At the r2SCAN level, hexagonal AcPt2B [P6222] shows a V/N of 18.9 Å^3/atom.

At the r2SCAN level, tetragonal FeNiPt2 [P4/mmm] shows a V/N of 13.5 Å^3/atom.

According to r²SCAN+rVV10, monoclinic sodium hexafluorocobaltate (Na3CoF6) [P21/c] has a V/N of 11.3 Å^3/atom.

According to r²SCAN+U, orthorhombic chromic fluoride (CrF3) [Imma] has a V/N of 12.5 Å^3/atom.

At the r2SCAN level, cubic ScCo2Al [Fm-3m] shows a V/N of 13.1 Å^3/atom.

According to r2SCAN, cubic Fe3Ir13 [Im-3m] has a V/N of 13.9 Å^3/atom.

At the r2SCAN level, monoclinic NiPdSi2 [P21/m] shows a V/N of 13.4 Å^3/atom.

At the r²SCAN+rVV10 level, ilmenite sodium metaantimonate shows a V/N of 12.8 Å^3/atom. As measured, it has a volume of 12.92 Å³/atom (diffraction).

According to r²SCAN+rVV10, tetragonal Cd5Te4Se [I-4] has a V/N of 33.3 Å^3/atom.

At the r2SCAN level, hexagonal Li3Co2Ga3 [P-62m] shows a V/N of 13.5 Å^3/atom.

According to r2SCAN, MnGa2Se4 [I-4] has a V/N of 25.2 Å^3/atom. Measurements on it find a volume of 24.76 Å³/atom (diffraction).

According to r2SCAN, hexagonal sodium bromide (NaBr) [P63/mmc] has a V/N of 32.1 Å^3/atom. Experimentally, NaBr (Fm-3m) has a volume of 26.65 Å³/atom (305 K, diffraction).